Computed values

Calculations on the (100) surface of MoSi<sub>4</sub>W (Cmmm) (4.5 Å thick film) with PET-OMat-S (machine-learned potential) yield a γ<sub>surf</sub> of 2.05 J m⁻². Calculations on the (110) surface of Al<sub>5</sub>CoNi<sub>4</sub> (P4/mmm) (4.0 Å thick film) with SevenNet-0 (machine-learned potential) yield a γ<sub>surf</sub> of 1.57 J m⁻². Experimentally, bulk Al2O3 (α, R-3c) has a band gap of 8.8 eV (300 K). Calculations on the (0001) surface of alpha-Al2O3 (R-3c) (8.7 Å film) with HSE06@PBE yield a calculated minimum direct band gap of 6.577 eV. With PBEsol, we obtain for neutral W<sub>i</sub> in CW<sub>2</sub> (Pbcn) (24 atoms/cell) a largest displacement magnitude among host-lattice atoms of 0.757 Å. Calculations on Sn<sub>Ga</sub> (next to 3 As and 1 Sb) in As<sub>3</sub>Ga<sub>2</sub>In<sub>2</sub>Sb (R3m) (dopant: Sn, 25%) with PBE yield a length of lattice vector a of 4.379 Å, a cell length c of 42.71 Å, a doped-site bond distance d<sub>avg</sub>, averaged over the 4 nearest neighbours of 2.767 Å and an atomic volume change ΔΩ/Ω<sub>0</sub> of 4.481 %. With LDA, we obtain for an isolated sheet of BiS<sub>4</sub>SbSn (R3m) (2-layer) a calculated E<sub>gap</sub> of 0.35 eV. With rigid-ion Morse (force field), we obtain for MgZnScAl3O8 (R3m) a G<sub>VRH</sub> of 82.24 GPa, a VRH Young's modulus of 217.2 GPa, a largest normal-mode wavenumber at the simulation cell's Brillouin-zone center of 908.9 1/cm, an E<sub>mix</sub> (ref. MgZnAl<sub>4</sub>O<sub>8</sub> and MgZnSc<sub>4</sub>O<sub>8</sub>, both F-43m) of 48.10 meV/atom, a Poisson's ratio (Hill) of 0.320 and a v<sub>L</sub> (polycrystal) of 8.759 km s⁻¹. Experiment gives CoGeMn (P63/mmc) an ordered moment of 2.4 μB (hexagonal Ni2In-type, for Mn, NMR). With PBE, we obtain for Ni2In-type CoGeMn a D(E) averaged from about 0.2 eV below to about 0.2 eV above E<sub>F</sub> of 0.744 states/eV per atom, a spin polarisation of the electronic states near the Fermi level of -13.67 % and a maximum site-projected spin moment of 2.712 μ_B. With PBEsol, we obtain for the (010) surface of GeO<sub>4</sub>Zr (Cmmm) (16.7 Å thick film) a mean nearest-neighbor separation of 1.936 Å, a film thickness measured between the outermost atomic centers of 15.95 Å and a min. internuclear distance of 1.848 Å. Calculations on an isolated sheet of In<sub>2</sub>SSe with PBE (remark: doubtful) yield an IP of 6.09 eV. Calculations on the (010) surface of Al<sub>2</sub>GeSiY<sub>2</sub> (Amm2) (6.0 Å thick film) with SevenNet-0 (machine-learned potential) yield a γ<sub>surf</sub> of 1.10 J m⁻². With MACE-MPA-0+D3(BJ) (machine-learned potential), we obtain for GeO<sub>6</sub>Si<sub>2</sub> (C2) a volume of 13.0 Å³ per atom. With LDA, we obtain for AlGa3P4 (P-43m) a volume of 20.1 Å³ per atom. With LAK, we obtain for Bi substituting for Sn in K2Sn2O3 (I213) (1 in 8) (remark: doubtful) a net μ<sub>spin</sub> per cell of 0.926 μ_B and a maximum site-projected spin moment of 0.278 μ_B. With rVV10, we obtain for an isolated sheet of Mo<sub>2</sub>S<sub>3</sub>Se (Cm) (2-layer) (remark: doubtful) an IP of 5.79 eV. Calculations on an isolated sheet of Cl<sub>2</sub>InTe<sub>2</sub>Y (Pc) (2-layer) with PET-OMat-S+D3(BJ) (machine-learned potential) yield a cleavage energy E<sub>cl</sub> of 0.22 J m⁻². Calculations on neutral V<sub>Cd</sub> in CdHgTe<sub>2</sub> (P3m1) (36 atoms/cell) with LDA yield a calculated energy of the lowest unoccupied state relative to the highest occupied state of 0.000 eV. Calculations on neutral Tl<sub>In</sub> in TlSe-type InSe<sub>2</sub>Tl (32-atom supercell, referenced to the pure elements) with PBEsol yield a defect formation energy of 1.00 eV. With PBE, we obtain for neutral V<sub>Zr</sub> (site 1 of 2) in HfN<sub>4</sub>TiZr<sub>2</sub> (R3m) (32-atom supercell, referenced to the pure elements) a defect formation energy of 2.34 eV. With HSE06, we obtain for the (11-20) surface of Pb2STe (R-3m) (4.4 Å film) a calculated E<sub>gap</sub> of 2.10 eV. Calculations on Ni<sub>7</sub>Pt (C2/m) with r²SCAN yield a D(E) averaged from about 0.4 eV below to about 0.4 eV above E<sub>F</sub> of 1.081 states/eV per atom, a spin polarisation of the electronic states near the Fermi level of -71.59 % and a maximum site-projected spin moment of 0.853 μ_B. With PET-OMat-S (machine-learned potential), we obtain for the (010) surface of CoCuTi<sub>2</sub> (P2<sub>1</sub>/m) (6.0 Å thick film) a γ<sub>surf</sub> of 1.66 J m⁻². With PET-MAD-S 1.6 (machine-learned potential), we obtain for the (100) surface of MoPt (Pmma) (6.8 Å film) a γ<sub>surf</sub> of 2.58 J m⁻². Calculations on the (110) surface of GeSiTi (F222) (8.4 Å thick film) with PBEsol yield a γ<sub>surf</sub> of 2.13 J m⁻². With PBEsol, we obtain for AlAsInP (I2<sub>1</sub>2<sub>1</sub>2<sub>1</sub>) a formation energy from the elements of -0.35 eV/atom. Calculations on W<sub>Nb</sub> (site 2 of 3) in N<sub>6</sub>Nb<sub>3</sub>TaV<sub>2</sub> (P3m1) (dopant: W, 16.7%) with PBE yield a D(E) averaged from about 0.4 eV below to about 0.4 eV above E<sub>F</sub> of 0.223 states/eV per atom. Calculations on Ge<sub>2</sub>Ni<sub>3</sub>Pd<sub>2</sub>PtSi (Pm) with PET-OMat-S (machine-learned potential) yield a G<sub>VRH</sub> of 45.62 GPa, a VRH Young's modulus of 125.3 GPa, a largest normal-mode wavenumber at the simulation cell's Brillouin-zone center of 392.1 1/cm, an E<sub>mix</sub> (ref. Pt<sub>3</sub>Ni<sub>3</sub>Ge<sub>2</sub>Si and Pd<sub>3</sub>Ni<sub>3</sub>Ge<sub>2</sub>Si, both Pm) of -10.79 meV/atom, a Poisson's ratio (Hill) of 0.373 and a v<sub>L</sub> (polycrystal) of 4.696 km s⁻¹. Calculations on an isolated sheet of Bi2Te3-type In<sub>2</sub>Te<sub>3</sub> (R-3m) (1L nanosheet) with PBE yield a WF of 5.27 eV. Calculations on the (111) surface of antifluorite Li<sub>2</sub>Te (3.7 Å thick film) with PBEsol yield a calculated E<sub>gap</sub> of 3.15 eV. With r²SCAN, we obtain for AlInN<sub>5</sub>Sc<sub>3</sub> (Cmcm) an electron effective mass of 0.32 m₀. Calculations on an isolated sheet of PtS<sub>2</sub> (P-3m1) (1L nanosheet) with PBE+D3(BJ) yield a mean nearest-neighbor separation of 2.393 Å, a vertical distance between the top and bottom atoms of 2.492 Å and a length of lattice vector a of 3.539 Å. Calculations on neutral V<sub>C</sub> (next to 1 Si and 3 Zr) in C<sub>2</sub>SiZr (P3m1) (32-atom supercell, referenced to the pure elements) with PBEsol yield a defect formation energy of 0.95 eV.